First-principles data

- CoFeCaP2 [I-4m2, #119], lattice fixed to that of BaFeCoP2: HSE12s calculated band gap 0.0 eV
- In2Ba3O6 [I4/mmm, #139]: r2SCAN50 calculated band gap 5.2 eV; vs measured: band gap = 2.8 eV (tetragonal, powder)
- cupric oxide (CuO) [P42/mmc, #131], -2.4% axial strain in the [001] direction: DFT-HSE06 calculated band gap 0.0 eV
- MgZn3W4O16 [P2]: CAM-B3LYP calculated band gap 7.6 eV
- Ga2In3P2Sb3 [R3m, #160], +0.5% axial strain in the [0001] direction: optB88-vdW calculated band gap 0.0 eV
- W3Mo [P2/m, #10]: DFT-HSE06 calculated band gap 0.0 eV
- Ga2Ir2La [I4/mmm, #139]: HISS+SOC calculated band gap 0.0 eV
- Li2ClBr [P-4m2], at 1 GPa: DD-r2SCANH calculated band gap 8.5 eV
- aluminum vanadate (AlVO4) [P2/c, #13]: TPSSh calculated band gap 2.4 eV
- PdKCsH2 [I4mm, #107]: DFT-HSE06 calculated band gap 1.8 eV
- PbB2GeO6 [R-3, #148], lattice fixed to that of CaB2GeO6: B3LYP calculated band gap 5.6 eV
- LaAgAu3In [R3m]: TASK calculated band gap 0.0 eV